Simulation summary

## Mn2Co3PtNi2 (Pmm2)
r2SCAN+rVV10 results
mean atomic volume: 12.0 Å3/atom

## Al2NP (Amm2, #38)
LDA results
remark: doubtful: it relaxed to a cell whose proportions differ from the given one's by over 8%
mean atomic volume: 14.2 Å3/atom

## Co2O3Sr (Cmmm, #65)
r2SCAN results
mean atomic volume: 13.0 Å3/atom

## NbV10W (P2/m, #10)
PBEsol results
mean atomic volume: 13.6 Å3/atom

## BHfZr (P2_1/m, #11), P21/m-ordered, unlike-pair fraction 54%
PBEsol results
mean atomic volume: 16.1 Å3/atom

## HgCd4Te5 (R3m)
PET-MAD-S 1.6 (machine-learned potential) results
mean atomic volume: 35.3 Å3/atom

## MoIrNi (P21/m)
r2SCAN+rVV10 results
mean atomic volume: 13.3 Å3/atom

## AgAuCl6 (P312, #149), at 1.5 GPa
r2SCAN results
mean atomic volume: 22.6 Å3/atom

## CoIr7Ru4 (C2, #5), uniaxial strain ε = -2.4% along [010]
r2SCAN results
mean atomic volume: 13.5 Å3/atom

## Sr4Te3 (R-3m)
r2SCAN+D3(BJ)-ATM results
mean atomic volume: 40.8 Å3/atom

## Co4CuFePt6 (Pmm2, #25)
SevenNet-l3i5 (machine-learned potential) results
mean atomic volume: 13.5 Å3/atom

## AlIn2P2Sb (P-3m1, #164)
HSE06 results
mean atomic volume: 21.3 Å3/atom

## C2GeSi3 (Cm, #8), +0.75% biaxial strain parallel to (001)
SevenNet-l3i5 (machine-learned potential) results
mean atomic volume: 13.7 Å3/atom

## Cd2MgSe4Zn (P-42m, #111)
r2SCAN results
mean atomic volume: 26.5 Å3/atom

## Mn2Pt (P-3m1, #164), at 20 GPa
PBEsol results
mean atomic volume: 12.3 Å3/atom

## Nb2PtPd3 (Pmm2), -1.5% biaxial strain in the (100) plane
PBEsol results
mean atomic volume: 15.1 Å3/atom

## SrAu3Ga (I4mm)
WC results
mean atomic volume: 21.4 Å3/atom

## C4NiS8Ta8 (R-3m, #166), -0.5% biaxial strain parallel to (0001)
PET-OMat-S (machine-learned potential) results
mean atomic volume: 15.2 Å3/atom

## calcium iridate (CaIrO3) (P6_322, #182)
PBEsol results
mean atomic volume: 13.4 Å3/atom
measured: CaIrO3 (Cmcm): volume 11.31 Å³/atom (205 K, diffraction)

## Hf3Te2 (I4/mmm, #139), +1.2% biaxial strain parallel to (001)
rVV10 results
mean atomic volume: 26.0 Å3/atom

## InNbO8P2 (C2/m, #12), at 9 GPa
HSE06 results
mean atomic volume: 12.7 Å3/atom

## AsC2V4Zn (P-6m2, #187), uniaxial strain ε = +1.5% along [11-20]
HSE12s results
mean atomic volume: 11.7 Å3/atom

## SrCl2 (P63/mmc)
HSE06+D3 results
mean atomic volume: 25.0 Å3/atom
measured: SrCl2 (Fm-3m): volume 28.23 Å³/atom (diffraction)

## AsBaHMg (P4/nmm, #129)
PBEsol+D3 results
mean atomic volume: 21.7 Å3/atom

## InSc2Se (R-3m, #166), uniaxial strain ε = -3% along [11-20]
PBEsol results
mean atomic volume: 21.5 Å3/atom

## Cu3KRb2Sb2 (R-3m, #166)
PBEsol results
mean atomic volume: 29.4 Å3/atom

## GaI3Na2 (C2/m, #12), Immm-ordered
MACE-MPA-0 (machine-learned potential) results
mean atomic volume: 36.0 Å3/atom

## BaSb3 (P21/c), at 8 GPa
r2SCAN results
mean atomic volume: 28.8 Å3/atom

## Sr3Rh7Cu2 (R-3m)
PBEsol results
mean atomic volume: 17.3 Å3/atom

## AlCuZr2 (P4/mmm, #123)
SOGGA results
mean atomic volume: 17.5 Å3/atom

## Au4Ta7Ti (I4mm, #107)
PET-OMat-S (machine-learned potential) results
mean atomic volume: 17.8 Å3/atom

## NOZr4 (I4_1md, #109), uniaxial strain ε = -3% along [001]
MACE-MPA-0 (machine-learned potential) results
mean atomic volume: 16.2 Å3/atom